DFT results

## ScSbTe3 (C2/c)
HSE results
calculated least direct gap: 1.09 eV

## Sn3Ir2Zr2Mg2Li2 (P-3m1)
r2SCANh results
formation energy: -0.55 eV/atom

## ordered Hg0.5Zn0.5SnP2 (I-42m)
r2SCAN+rVV10 results
density: 5.51 g/cm³
energy above competing phases: 31 meV/atom
cohesive energy: 3.07 eV/atom

## Cu3K2Se2Br (R-3m)
r2SCAN+rVV10 results
volume: 27.4 Å³/atom

## Tm2Mo2O7 (Cmc21)
r2SCAN+U results
bulk modulus: 125 GPa

## Ba2ThTe4 (Pbam), (111) surface
r2SCAN+rVV10 results
surface energy: 0.55 J/m2

## Na6Ho8O18 (P21/c)
r2SCAN0 results
remark: 4f levels left out
calculated least direct gap: 6.05 eV

## (10-1) CrCoB2O6 surface (C2/c)
r2SCAN+U results
surface energy: 0.82 J/m2

## Co3RhO6 (R3)
r²SCAN results
volume: 8.9 Å³/atom

## SnAlAuTe4 (I-4)
HSE06+D3 results
formation energy: -0.25 eV/atom

## ordered Ga0.75Al0.25N (Pm)
Boltzmann equation in r2SCAN results
share of the lattice thermal conductivity that is tunnelling between modes at 300 K by the Boltzmann equation in r2SCAN: 0.00 %
ratio of the best direction's lattice thermal conductivity to the worst's at 300 K by the Boltzmann equation in r2SCAN: 1.30
lattice thermal conductivity in its worst direction at 300 K by the Boltzmann equation in r2SCAN: 126.38 W/(m K)
mean width of the phonons, as a share of their frequency, at 300 K by the Boltzmann equation in r2SCAN: 0.30 %
mean lattice thermal conductivity at 300 K by the Boltzmann equation in r2SCAN: 141.24 W/(m K)
mean lattice thermal conductivity in r2SCAN at 300 K in grains of 20 nm: 13.1 W/(m K)

## (312) TlGeTe2 surface (I4/mcm)
r2SCAN+rVV10 results
work function: 4.30 eV

## Zr6C2ON2 (C2/m), spin-orbit: if heavy
phonons alone in r2SCAN, at 300 K results
phonon-limited resistivity at 300 K: 36.90 μΩ cm
mean free path of electrons at 300 K in r2SCAN, with any correction for spin-orbit coupling: 6.5 nm

## ordered MnGe0.25Si0.75 (R3)
r2SCAN, with independent particles results
film's extinction coefficient k at 193 nm: 2.77
film's refractive index n at 193 nm: 2.75
thickness for an optical density of 3 at 193 nm: 36 nm

## NiGdO3 (Pnma)
r2SCAN+U results
remark: the magnetic order is undecided
magnetic moment: 1.60 μB/atom
expt.: saturation moment per atom 1.5 μB (powder, in a saturating field, 2 K, magnetization to 14 T)

## KVCl6 (C2/c), (10-1) surface
r²SCAN results
surface energy: 0.07 J/m2